Simulation summary

Crystal	Space group	Case	Method	Remark	Result	experiment
Ti3Mo3B4	Amm2	-	r²SCAN	-	G-modulus 193.1 GPa; modulus of elasticity in tension 462 GPa	-
beta-silver(I) molybdate	-	-	the RPA on formation and cohesion (on r2SCAN's orbitals)	-	cohesive energy in the random-phase approximation 4.28 eV atom⁻¹; E_f (RPA) -1.19 eV atom⁻¹	formation enthalpy = -840.9 kJ/mol
HfTi3C4	R-3m	double counting: fixed, bands: pbesol, kelvin: 600	PBEsol+DMFT at 600 K with a fixed double counting, paramagnetic	-	DMFT gap in the paramagnetic phase 0.0 eV; mass renormalisation factor within DMFT 1.00; Sommerfeld constant per formula unit calculated within DMFT 2.8 mJ/(mol K²); largest screened local moment along one axis from paramagnetic DMFT 0.07 μ_B; largest DMFT instantaneous local moment m_inst along the spin quantisation axis 1.48 μ_B	-
monoclinic As2Se2S	C2/m, #12	(40-1) surface plane	r2SCAN+rVV10	-	γ_surf 0.3 J/m2	-
monoclinic Na4Sr2SiP4	Cc, #9	-	r²SCAN	-	formation energy per atom -0.8 eV atom⁻¹	-
tetragonal MnCo5Ga2	P4/mmm, #123	transition: Curie	r2SCAN linear response, Monte Carlo	-	linear-response Curie temperature TC 1105 K	-
hexagonal Ni6Si2B	P-62m, #189	-	r²SCAN	-	G-modulus 87 GPa; modulus of elasticity in tension 233 GPa	-
monoclinic Li6Zr2O7	C2/c, #15	-	G0W0@r2SCAN (with r2SCAN's spin-orbit coupling added)	-	calculated minimum direct band gap (G0W0+SOC) 6.70 eV; calculated G₀W₀+SOC gap difference Eg(direct) − Eg(fundamental) 0.04 eV	-
orthorhombic beryllium silicon nitride	-	-	HSE06	-	formation energy per atom -1.3 eV atom⁻¹	-
wurtzite LiBr	P63mc	-	derived from the RPA on a second structure type (on r2SCAN's orbitals)	-	absolute RPA energy difference from the rock-salt structure 3 meV/atom	-
KY2CuSe4	Cmcm	-	HSE06	-	calculated bandgap 1.7 eV	-
HfTa2B6	P6/mmm	-	r²SCAN	-	bulk modulus K 295 GPa	-
tetragonal Ir3Ge	I4/mcm, #140	-	r²SCAN	-	volume per atom 14 Å3/atom	-
MgP4	P21/c	(100) surface	r²SCAN	may be polar	γ_surf 1.4 J/m2	-
hexagonal K2NaAs	P6_3/mmc, #194	-	r2SCAN+rVV10	-	formation energy per atom -0.5 eV atom⁻¹	-
orthorhombic Mn3B	Cmcm, #63	-	r²SCAN	-	calculated bandgap 0.0 eV	-